Simulation summary

## Ru3Nb2Ti (space group P4/mmm, No. 123)
PBE results
average volume per atom: 15 Å³ per atom

## TaTiCN (space group P3m1, No. 156)
PBEsol results
crystal density: 10.38 g/cm³
mean distance to the closest neighbouring atom: 2.153 Å
a-axis lattice constant: 3.004 Å
lattice parameter c: 5.219 Å
mean distance between the titanium site and the 6 closest atoms: 2.158 Å

## thortveitite (scandium disilicate) (space group C2/m, No. 12)
PBEsol results
θ_D^el: 682.5 K

## InZrN2 (space group P4/mmm, No. 123)
PBEsol results
D(E) averaged from about 0.4 eV below to about 0.4 eV above E_F: 0.286 states/eV per atom
isotropic shear modulus μ (Hill approximation): 81.61 GPa
Hill-averaged Young's modulus: 215.6 GPa
highest Γ-point phonon frequency of the simulation cell: 482.6 1/cm
mixing energy relative to ZrN and InN in the Fm-3m structure: 189.2 meV/atom
ν (Hill average): 0.321

## rock salt tantalum carbide (space group Fm-3m, No. 225)
PBEsol results
E_form: -0.7 eV/atom
measured: formation enthalpy = -35 kcal/mol (298 K)

## D022 tantalum trialuminide, (110)-plane biaxial strain: -1.2%
EAM (force field) results
remark: without LO-TO splitting
highest Γ-point phonon frequency: 296 1/cm

## B1 potassium fluoride
PBE+D3(BJ) results
calculated band gap: 6.1 eV
measured: band gap = 10.8 eV

## Co6WNb (space group P-6m2, No. 187)
PW91 results
D(E) averaged from about 0.2 eV below to about 0.2 eV above E_F: 0.963 states/eV per atom

## ilmenite-type magnesium metagermanate
HSE06@PBE results
calculated band gap: 5.7 eV
measured: MgGeO3 (Pbca): optical gap = 5.68 eV (polycrystal, 295 K, diffuse reflectance)

## Al2InP2As (space group I-4m2, No. 119)
PBE+D3 results
average volume per atom: 23 Å³ per atom

## ordered Ge0.75Si0.25 (space group P3m1, No. 156), (0001)-plane biaxial strain: -3%
PBEsol results
θ_D^el: 391.3 K

## NiRuCu2 (space group I4/mmm)
PBEsol results
average volume per atom: 12 Å³ per atom